| compound | space group | system | method | remark | result | experimental value |
|---|---|---|---|---|---|---|
| BaTi2F10 | C2/c | - | DFT (r2SCAN) | - | isochoric specific heat at 298 K 0.625 J/(g K) | - |
| In2Si2O7 | Fd-3m | n-type carriers | r2SCAN+SOC | - | Seebeck coefficient at 900 K (doping 1e+18 per cm³) -487 μV/K; Seebeck coefficient at 900 K (doping 1e+19 per cm³) -292 μV/K; Seebeck coefficient at 900 K (doping 1e+20 per cm³) -120 μV/K | - |
| SrTb2O4 | Pnma | - | DFT (r2SCAN) | - | volume 14.8 Å³/atom | volume 14.91 Å³/atom (diffraction) |
| SrTaAsO6 | P312 | - | DFT (r2SCAN) | - | volume 13.5 Å³/atom | - |
| Ca4Bi6O13 | Amm2 | n-type carriers | HSE06+SOC | - | Seebeck coefficient at 300 K (doping 1e+18 per cm³) -540 μV/K; Seebeck coefficient at 300 K (doping 1e+19 per cm³) -341 μV/K; Seebeck coefficient at 300 K (doping 1e+20 per cm³) -141 μV/K; Seebeck coefficient at 300 K (doping 1e+21 per cm³) -22 μV/K | - |
| Zr2(AsO4)2(SO4) | Cc | - | DFT (r2SCAN) | - | powder d 0.22 pm/V; largest d with pump and harmonic polarised alike 0.54 pm/V; Miller ratio 0.035 pm/V | - |
| AuAlCr4S8 | F-43m | temp. 600 K | DFT (r2SCAN) | - | lattice thermal conductivity 1.9 W/(m K); isotopically pure lattice thermal conductivity 1.9 W/(m K); lattice thermal conductivity in 100 nm grains 1.4 W/(m K); lattice thermal diffusivity 0.85 mm²/s; isochoric heat capacity 2.20 MJ/(m³ K); heat capacity weighted anharmonic linewidth percent of frequency 2.5 | - |
| CdSnAsP | Cc | - | r2SCAN+SOC | The undoped crystal's own electrons and holes change the coefficient by 10 μV/K or more up to 10¹⁸ per cm³ at 600 K and up to 10¹⁹ at 900 K, and the second set's often at heavier doping and lower temperature too. Those values, of which some even have their sign reversed, hang on the gap, and on giving electrons and holes the same relaxation time. r2SCAN usually makes a gap too narrow. HSE06 gives these bands a gap of 0.74 eV | undoped conductivity over relaxation time (best conducting, 300 K) 0.00059 ×10¹⁸ per Ω m s; undoped conductivity over relaxation time (best conducting, 600 K) 0.072 ×10¹⁸ per Ω m s; undoped conductivity over relaxation time (best conducting, 900 K) 0.44 ×10¹⁸ per Ω m s; undoped conductivity over relaxation time (second, 300 K) 0.00046 ×10¹⁸ per Ω m s; undoped conductivity over relaxation time (second, 600 K) 0.060 ×10¹⁸ per Ω m s; undoped conductivity over relaxation time (second, 900 K) 0.38 ×10¹⁸ per Ω m s | - |